Calculated properties

Q: What does HSE03 give for ordered InP0.4As0.6 in No. 160?
A: The calculated smallest direct gap is 0.600 eV.
In experiments on InP0.4As0.6 (alloy, F-43m), the band gap is 0.79 eV (film, 77 K, photoluminescence).

Q: What does LDA give for rock-salt hafnium(III) nitride (biaxially strained by -3% in the (001) plane)?
A: The calculated band gap is 0.00 eV.
Experimentally, unstrained HfN (Fm-3m) has a band gap of 0 eV (a metal, no gap).

Task: estimate the revPBE+D3(BJ) result for BiSbTe3 in No. 160.
Answer: energy relative to the R-3m order with 0% unlike pairs 0.418 meV/atom

Q: What does MACE-MPA-0+D3(BJ) (machine-learned potential) give for TiSiC2 in P3m1?
A: The bulk modulus is 182 GPa.